Task: estimate the PET-OMat-S (machine-learned potential) result for CrMnRuSb (F-43m).
Answer: lowest optical phonon at the zone centre (negative if imaginary) 180.2 cm⁻¹

Task: estimate the WC result for a Hg-for-Al substitution (site 1 of 2) in tetragonal Al2NbTi (I-4m2) (on 1 of 18 sublattice sites).
Answer: density of states within about 0.4 eV of the Fermi level 0.663 states/eV per atom

Task: estimate the r2SCAN+SOC result for the (100) surface of LaRuSn3 (I4mm) (9.5 Å film).
Answer: surface energy 0.94 J/m2

Q: What does DFT (PBEsol) give for tetragonal Au2MgMn (P4/mmm)?
A: The magnetic moment is 1.02 μB/atom.

Q: What does r2SCAN meta-GGA give for Mn4AlGe (Pmc21) (remark: doubtful: the cells may differ in a second way, such as a distortion that only some of them made, so their differences needn't come from the stated change)?
A: The density of states within about 0.4 eV of the Fermi level is 0.627 states/eV per atom, the spin polarisation near the Fermi level is -36.30 % and the largest spin moment on one atom is 3.479 μB.

Q: What does HSE06 hybrid DFT give for a F-for-C substitution (next to 6 Zr) in trigonal Al2C2HfZr3 (P3m1) (on 1 of 8 sublattice sites)?
A: The density of states within about 0.4 eV of the Fermi level is 0.325 states/eV per atom.

Task: estimate the r2SCAN meta-GGA result for a vanadium-for-Ti substitution in L21 AlCu2Ti (on 1 of 8 sublattice sites).
Answer: lattice constant a 5.975 Å, mean distance from the doped site to its 8 nearest neighbours 2.603 Å and change in volume per atom -0.253 %

Q: What does DFT (PBEsol) give for In substituting for Fe in FeSi (Pm-3m) (1 in 16)?
A: The density of states within about 0.4 eV of the Fermi level is 0.661 states/eV per atom.

Task: estimate the PET-MAD-S 1.6 (machine-learned potential) result for a neutral Si vacancy (site 4 of 8) in GeSi4C2 (Cm) (42-atom cell, from the pure elements).
Answer: formation energy -0.19 eV

Q: What does PBEsol+SOC give for the neutral Sn self-interstitial in trigonal O6SnV2 (P-31m) (periodic cell with 27 atoms)?
A: The density of states within about 0.4 eV of the Fermi level is 0.485 states/eV per atom and the largest orbital moment on one atom, in size is 0.018 μB.

Task: estimate the r2SCAN meta-GGA result for monoclinic AgCd2GaSe4 (Cm).
Answer: volume 26.9 Å³/atom

Q: What does HSE06 hybrid DFT give for a neutral Al-on-Pt antisite defect in rhombohedral Al4Co2PtRu (R-3m) (supercell size: 32 atoms, reference: pure elements) (remark: doubtful: it includes the strain energy of another functional's geometry)?
A: The formation energy is 2.94 eV.

Q: What does HSE06+D3 give for Pb substituting for Si in orthorhombic SiS2 (Ibam) (25% Pb)?
A: The calculated widest gap near the Fermi level is 2.194 eV and the calculated gap between filled and empty levels is 2.194 eV.

Q: What does HSE06 hybrid DFT give for monoclinic BeCd2MgTe4 (010) (Cm) (11.0 Å thick film)?
A: The calculated smallest direct gap is 2.596 eV.

Q: What does r2SCAN meta-GGA give for tetragonal Hg2S4Si (I-4)?
A: The lattice constant a is 5.463 Å and the lattice constant c is 10.94 Å.

Q: What does SevenNet-l3i5+D3(BJ) (machine-learned potential) give for a nanosheet of monoclinic Mo5S7SeTe2 (Cm) (N = 2 layers)?
A: The cleavage energy is 0.58 J/m2.

Q: What does HSE06 hybrid DFT give for tetragonal Hf4NiSn (101) (P4/mcc) (8.4 Å thick film) (remark: doubtful: it includes the strain energy of another functional's geometry)?
A: The surface energy is 1.67 J/m2.

Task: estimate the HISS result for a neutral Pt vacancy (site 2 of 2) in Pt6PdNi8 (C2/m) (30-atom cell) (remark: doubtful: the cells may be in different spin or electronic states, so their differences needn't come from the stated change).
Answer: density of states within about 0.4 eV of the Fermi level 0.292 states/eV per atom, spin polarisation near the Fermi level -18.85 %, net spin moment of the cell 21.02 μB and largest spin moment on one atom 1.445 μB

Q: What does SevenNet-l3i5 (machine-learned potential) give for rhombohedral Co3Fe3Ni (R3m)?
A: The shear modulus (Hill average) is 101.5 GPa, the Young's modulus (Hill average) is 259.9 GPa, the elastic constant C11 is 377.0 GPa, the elastic constant C12 is 126.2 GPa, the elastic constant C13 is 71.17 GPa and the elastic constant C33 is 490.5 GPa.

Q: What does r2SCAN meta-GGA give for a Ga-for-Al substitution in hexagonal Al3Cu2RhZr3 (P-62m) (dopant: Ga, 11.1%)?
A: The lattice constant a is 6.559 Å, the lattice constant c is 4.047 Å, the mean distance from the doped site to its 12 nearest neighbours is 2.861 Å and the change in volume per atom is -0.186 %.

Task: estimate the DFT (PBEsol) result for monoclinic FeGa2Y8 (110) (C2/m) (4.8 Å thick film).
Answer: calculated band gap 0.00 eV

Task: estimate the BEEF-vdW result for a neutral Zr-on-Zn antisite in ZrMoZn4 (F-43m) (24-atom cell, from the pure elements).
Answer: formation energy 1.14 eV

Task: estimate the DFT (PBEsol) result for rhombohedral CuNiYZn (11-20) (R3m) (8.3 Å thick film).
Answer: density of states within about 0.2 eV of the Fermi level 0.602 states/eV per atom

Task: estimate the DFT (PBEsol) result for MnBiS2Cl (Pnma) (remark: not the ground state).
Answer: volume 21.5 Å³/atom
In the lab, it shows a volume of 22.68 Å³/atom (diffraction).

Task: estimate the M06-SX result for rhombohedral Ca4ClIN2 (R-3m).
Answer: calculated widest gap near the Fermi level 3.560 eV and calculated gap between filled and empty levels 3.560 eV

Q: What does r2SCAN+SOC give for orthorhombic C3GeSi4 (Pmn21)?
A: The density of states within about 0.4 eV of the Fermi level is 0.114 states/eV per atom.

Q: What does GAM give for a (110) film of FeSi2 (about 8 Å thick, with Mn for the outermost Fe) (remark: doubtful)?
A: The density of states within about 0.2 eV of the Fermi level is 0.614 states/eV per atom, the spin polarisation near the Fermi level is 15.26 % and the largest spin moment on one atom is 3.079 μB.

Task: estimate the DFT (PBEsol) result for a Pb-for-In substitution in cubic InNi4U (F-43m) (on 1 of 4 sublattice sites).
Answer: spin polarisation near the Fermi level 33.08 %

Q: What does DFT (PBEsol) give for rhombohedral Cd3Mg2S3Te2 (R3m)?
A: The lowest optical phonon at the zone centre (negative if imaginary) is 23.60 cm⁻¹.

Q: What does HSE06+D3(BJ) give for a neutral Se vacancy (site 3 of 3) in Ga2SeS (Cm) (36-atom cell, from the pure elements) (remark: doubtful: it includes the strain energy of another functional's geometry)?
A: The formation energy is 3.17 eV.

Q: What does OFR2 give for an As-for-P substitution in orthorhombic F2KO2P (Pnma) (on 1 of 4 sublattice sites) (remark: doubtful: it includes the strain energy of another functional's geometry)?
A: The substitution energy is 3.80 eV.

Task: estimate the DFT (PBEsol) result for Zn4SiGe3O12 (P-1).
Answer: longitudinal speed of sound in a polycrystal 7.712 km/s, transverse speed of sound in a polycrystal 4.235 km/s and elastic Debye temperature 673.4 K